DFT results

compound	space group	system	observed	theory	remark	result
Fe₂OsRuSi₄Sr₂	C222, orthorhombic	-	-	r2SCAN meta-GGA	not the ground state	density of states within about 0.2 eV of the Fermi energy 0.408 states/eV per atom; spin polarisation of the electronic states near the Fermi level -26.20 %; maximum local spin moment 2.344 μB
copper indium telluride (CuInTe₂)	Pmn2₁, orthorhombic	-	CuInTe2 (I-42d): band gap 1.0 eV	MS-B86bl	-	calculated bandgap 0.0 eV
Zn6S5Se	P3m1	-	-	r2SCAN meta-GGA	-	lowest zone-centre optic mode frequency (negative when imaginary) 39.57 cm^-1; isotropic average of the lattice thermal conductivity tensor at 300 K 18.56 W/(m·K); κL (⊥ c, 300 K) 20.42 W/(m·K); Tr(κL)/3 at 300 K with zero isotopic mass variance 19.58 W/(m·K)
potassium tantalum oxide (KTaO₃)	Pm3̄m, cubic	[001], [110] shear strain component = +1.8%	-	BLYP	-	strain energy 1.297 meV atom⁻¹; shear stress 1.783 GPa
Rh2Co3Ni	C2/m	-1% uniaxial strain along [001]	-	TM	-	density of states within about 0.2 eV of the Fermi energy 1.141 states/eV per atom; spin polarisation of the electronic states near the Fermi level -39.35 %; maximum local spin moment 1.914 μB
Ag₆Se₆Te	R3̄m, rhombohedral	-	-	HSE06 hybrid DFT	-	ΔHf 0.0 eV/atom
AlO₃Y perovskite	-	uniaxial ε_[100] = +2.4%, ε⊥ = 0	-	r2SCAN meta-GGA	-	strain energy 5.579 meV atom⁻¹; longitudinal stress in uniaxial tension (+) or compression (−) 7.176 GPa
intermetallic ZrVSn	P4/nmm, tetragonal	-	-	revTPSS	-	density of states within about 0.2 eV of the Fermi energy 0.541 states/eV per atom
In₃PTe₄Zn	P1, triclinic	-	-	PET-OMat-S+D3(BJ) (machine-learned potential)	-	volume per atom 31 A^3/atom
AlC₂CsS₆	R3̄, rhombohedral	-	-	SevenNet-0 (machine-learned potential)	-	ΔHf -0.3 eV/atom
BeCdSeTe₃Zn₂	Pm, monoclinic	-	-	GGA-PBEsol	-	ΔHf -0.4 eV/atom
AlAsIn₂P₂	P3m1, trigonal	-4.5% biaxial strain parallel to (0001)	-	TM	-	volume per atom 23 A^3/atom